1. ordered AlAs$_{0.25}$Sb$_{0.75}$ (Pmm2): r2SCAN V/N 28 Å³ per atom
2. chalcopyrite copper gallium diselenide: PET-MAD-S 1.6+D3(BJ) (machine-learned potential) V/N 21 Å³ per atom; vs lab value: volume = 21.76 Å³/atom (293 K, diffraction)
3. Al4PAs3 (Pm): PBEsol V/N 22 Å³ per atom
4. zinc rhodium oxide spinel: MACE-MPA-0 (machine-learned potential) V/N 12 Å³ per atom; vs lab value: volume = 11.12 Å³/atom (diffraction)
5. ordered In$_{0.5}$Al$_{0.25}$Ga$_{0.25}$P$_{0.75}$As$_{0.25}$ (Cm): PET-OMat-S (machine-learned potential) V/N 24 Å³ per atom
6. NaCl-type tin telluride: PET-MAD-S 1.6 (machine-learned potential) V/N 33 Å³ per atom; vs lab value: volume = 31.45 Å³/atom (diffraction)
7. ordered Sn$_{0.5}$Ge$_{0.5}$Se$_{0.5}$Te$_{0.5}$ (R3m): PBEsol V/N 26 Å³ per atom
8. MnCoSn (P6$_{3}$/mmc): SevenNet-0 (machine-learned potential) V/N 15 Å³ per atom
9. Cd$_{2}$Hg$_{3}$ZnTe$_{6}$ (Cm): LDA V/N 32 Å³ per atom
10. ordered Hf$_{0.5}$Zr$_{0.5}$SiO$_{4}$ (I$\bar{4}$m2): PBEsol V/N 11 Å³ per atom
11. fcc cesium: MACE-MPA-0 (machine-learned potential) V/N 133 Å³ per atom; vs lab value: Cs (Im-3m): volume = 110.45 Å³/atom (5 K, diffraction)
12. Au$_{2}$O$_{3}$ (gold(III) oxide) (Fdd2): PBE V/N 14 Å³ per atom; vs lab value: volume = 12.95 Å³/atom (diffraction)